Calculated properties

ordered Ge0.25Si0.75 (space group No. 160) was studied in GFN1-xTB (tight binding), where its bulk modulus B equals 81 GPa.

Within PBE, ordered MnZr0.5Ti0.5O3 (space group No. 146) (+1.5% (0001) biaxial strain, out-of-plane dimension fixed) is found to have a theoretical band-gap energy of 1.37 eV.

Within PBE, wurtzite GaSb (space group P63mc) is found to have a V/N of 30.0 A^3/atom.

the strontium tin iodide SrSnI2 (space group No. 164) was studied in SevenNet-l3i5 (machine-learned potential), where its enthalpy of formation equals -0.91 eV/atom.

Within PET-OMat-S (machine-learned potential), the cadmium tin sulfide Cd2SnS3 (space group No. 164) is found to have a second-order elastic constant C44 of 27.60 GPa, a Poisson's ratio from the Hill-averaged bulk and shear moduli of 0.316, a polycrystalline longitudinal sound velocity of 4.228 km s⁻¹, a transverse elastic wave velocity in the polycrystal of 2.194 km s⁻¹ and a Debye temperature from elastic wave velocities of 260.0 K.

Within PBE, rutile titanium dioxide is found to have a V/N of 10.7 A^3/atom. Experimentally, TiO2 (P42/mnm) has a volume of 10.41 Å³/atom (diffraction).

Within SevenNet-0+D3(BJ) (machine-learned potential), the lanthanum neodymium oxide LaNdO3 (space group No. 156) (ε_biax = -0.5% in the (0001) plane) is found to have an E_strained − E_unstrained of 0.510 meV per atom and an average in-plane stress (tensile positive) of -1.056 GPa.

wurtzite gallium arsenide was studied in PW91, where its V/N equals 23.7 A^3/atom. In experiments on GaAs (F-43m), the volume is 22.59 Å³/atom (diffraction).